[SevenNet-0 (machine-learned potential)] In3BN4 (space group Pm): minimum optical phonon frequency ω_min at the Γ point (imaginary modes negative) = -441.5 cm^-1
[PET-OMat-S (machine-learned potential)] Ir-Pt-Ni compound Ir2PtNi (space group P3m1): enthalpy of formation = 0.06 eV atom⁻¹
[PBEsol] cubic perovskite CdZrO3: Voigt–Reuss–Hill shear modulus = 62.06 GPa, Young's modulus (Voigt–Reuss–Hill average) = 165.9 GPa, stiffness matrix element C11 = 328.1 GPa, stiffness matrix element C12 = 89.95 GPa, stiffness matrix element C44 = 38.85 GPa, Hill-averaged Poisson ratio = 0.337
[LDA] ordered GaP0.25As0.5Sb0.25 (space group Pm) (remark: doubtful: it includes the strain energy of another functional's geometry): enthalpy of formation = -0.25 eV atom⁻¹
[SevenNet-l3i5 (machine-learned potential)] Ge2ZrTiO6 (space group Pmm2): enthalpy of formation = -2.21 eV atom⁻¹
[rev-vdW-DF2] ordered GeSe0.75S0.25 (space group P-1): effective mass of electrons = 0.24 m₀
[revPBE] manganese cobalt copper antimonide (Mn2CoCuSb2) (space group P-4m2), biaxial ε_∥ = -1.5%, (100) plane: net spin moment = 1.33 Bohr magnetons per atom
[PW91] MoGeSi (space group I4mm): near-Fermi-level density of states (DOS, window half-width ≈ 0.2 eV) = 0.140 states/eV per atom
[PET-MAD-S 1.6+D3(BJ) (machine-learned potential)] wurtzite InN (space group P63mc): K_0 = 143 GPa; vs experimental value: bulk modulus 140 GPa (wurtzite, X-ray)
[PBEsol] rock salt TiC (space group Fm-3m), biaxial ε_∥ = +1%, (111) plane: volume per atom = 10.0 Å^3/atom; vs experimental value: unstrained TiC (Fm-3m): volume 10.13 Å³/atom (diffraction)
[r2SCAN] SnSi5C6 (space group P3m1): calculated electronic band gap = 1.22 eV
[r2SCAN] Ir-Al compound IrAl3 (space group R-3m), -2.4% strain applied along the [1-100] axis: average Poisson strain = 0.521 %
[PBE] manganese sulfide (MnS2) (space group Fd-3m), +1.5% strain applied along the [111] axis: near-Fermi-level density of states (DOS, window half-width ≈ 0.4 eV) = 0.344 states/eV per atom, spin polarisation of the electronic states near the Fermi level = -13.25 %, largest atomic spin magnetic moment = 2.794 μB; vs experimental value: unstrained MnS2 (pyrite, Pa-3): ordered moment 5 μB (for Mn)
[PBEsol] ordered Hg0.5Zn0.5Te (space group R3m): volume per atom = 31.2 Å^3/atom
[PBEsol] Zn4SiS6 (space group Cc), on the lattice of Cd4SiS6: calculated electronic band gap = 1.50 eV
[r2SCAN] quartz (SiO2) (space group P3221), biaxial ε_∥ = +2.4%, (0001) plane: volume per atom = 13.2 Å^3/atom; vs experimental value: unstrained SiO2 (P3221): volume 12.54 Å³/atom (diffraction)
[MACE-MPA-0 (machine-learned potential)] Ni-Au-Sn compound NiAuSn8 (space group C222): minimum optical phonon frequency ω_min at the Γ point (imaginary modes negative) = 34.15 cm^-1
[GFN1-xTB (tight binding)] Pb8SSe7 (space group Amm2), -1% uniaxial strain along [100]: E(ε) − E(0) = 2.305 meV/atom, uniaxial stress (tension positive) = -2.890 GPa
[PBE] MoSSe, sheet (remark: doubtful): E_vac − E_CBM = 4.44 eV
[PBEsol] strontium vanadium rhenium sulfide (Sr2VReS6) (space group Fm-3m): volume per atom = 20.1 Å^3/atom
[r2SCAN] strontium gold silicide (SrAuSi3) (space group I4mm): volume per atom = 19.4 Å^3/atom
[rVV10] Ge2C3 (space group R3m), (0001) in-plane biaxial strain of -3%, no out-of-plane cell relaxation (remark: doubtful): near-Fermi-level density of states (DOS, window half-width ≈ 0.2 eV) = 0.149 states/eV per atom
[r2SCAN] AlB2PAs2 (space group P3m1): enthalpy of formation = -0.19 eV atom⁻¹
[PBE] Zr3Ge3N8 (space group C2): volume per atom = 13.0 Å^3/atom